Comparing methods with experiment: lattice constant a

pyrite-type OsS2 (Pa-3)
- calculated, HSE06: 5.601 Å
- calculated, LDA: 5.574 Å
- calculated, PBE: 5.661 Å
- calculated, PBEsol: 5.608 Å
- calculated, BEEF-vdW: 5.684 Å
- calculated, PBE0: 5.606 Å
- calculated, revPBE+D3: 5.59 Å
- calculated, r2SCAN: 5.64 Å
- measured: 5.63 Å (C2 (pyrite type), diffraction)
- measured: 5.62 Å (erlichmanite (pyrite type), synthetic)
- measured: 5.619 Å (diffraction)

Ag2NiO2 (R-3m)
- calculated, PBE: 2.92 Å
- calculated, PBEsol: 2.861 Å
- measured: 2.919 Å (layered rhombohedral, powder, X-ray diffraction)

Ca3Ag2Al7 (R-3m)
- calculated, r2SCAN: 5.603 Å
- measured: 5.614 Å (diffraction)

Ce3GaN (Pm-3m)
- calculated, PBEsol: 4.763 Å
- measured: 4.982 Å (X-ray powder diffraction)

PdCrO2 (R-3m)
- calculated, PBE0: 2.937 Å
- calculated, PBE: 2.928 Å
- calculated, HSE06+D3: 2.901 Å
- calculated, r2SCAN: 2.917 Å
- calculated, PBE+U: 2.973 Å
- calculated, HSE06: 2.937 Å
- calculated, LDA: 2.791 Å
- calculated, PBEsol: 2.858 Å
- measured: 2.923 Å (delafossite, 300 K, hexagonal setting, synchrotron X-ray powder diffraction)

Pd2ZrIn (Fm-3m)
- calculated, PBE0: 6.575 Å
- calculated, optB88-vdW: 6.616 Å
- calculated, r2SCAN0: 6.551 Å
- calculated, SCAN: 6.558 Å
- calculated, PBEsol: 6.532 Å
- calculated, PBE: 6.627 Å
- calculated, optB86b-vdW: 6.574 Å
- calculated, LDA: 6.475 Å
- measured: 6.553 Å (polycrystal, powder X-ray diffraction)

hexagonal EuCl3
- calculated, PBEsol: 7.368 Å
- measured: 7.37 Å (hexagonal)
- measured: 7.369 Å (hexagonal)
- measured: 7.375 Å (hexagonal)

UCo2Ge2 (I4/mmm)
- calculated, PBEsol: 3.966 Å
- measured: 4.008 Å (diffraction)
- measured: 4.01 Å (LT, ThCr2Si2 type)

FeC6Sn2N6 (P-3)
- calculated, rev-vdW-DF2: 7.139 Å
- calculated, r2SCAN+D3(BJ): 7.184 Å
- measured: 7.181 Å (Rietveld refinement of X-ray and neutron powder diffraction)

Zr5SiSb3 (P63/mcm)
- calculated, LDA: 8.497 Å
- measured: 8.569 Å (Mn5Si3 type, Si-filled)

CuAlGeSe4 (I-4)
- calculated, PBEsol: 5.465 Å
- measured: 5.565 Å (295 K, powder X-ray diffraction)

tetragonal WO3 (P4/ncc)
- calculated, PBEsol: 5.272 Å
- calculated, r2SCAN: 5.221 Å
- calculated, HSE06: 5.248 Å
- calculated, PBE: 5.34 Å
- measured: 5.288 Å (diffraction)

SmNi2B2C (I4/mmm)
- calculated, PBEsol: 3.596 Å
- measured: 3.623 Å (298 K)

La2O2Se (P-3m1)
- calculated, PBE: 4.098 Å
- calculated, r2SCAN: 4.089 Å
- calculated, PBEsol: 4.046 Å
- measured: 4.07 Å (hexagonal La2O3 type)

Na2CdPb (F-43m)
- calculated, PBEsol: 7.344 Å
- calculated, PBE: 7.506 Å
- calculated, r2SCAN: 7.366 Å
- measured: 7.39 Å (diffraction)

TmCo2Ge2 (I4/mmm)
- calculated, PBEsol: 3.883 Å
- measured: 3.94 Å (powder X-ray diffraction)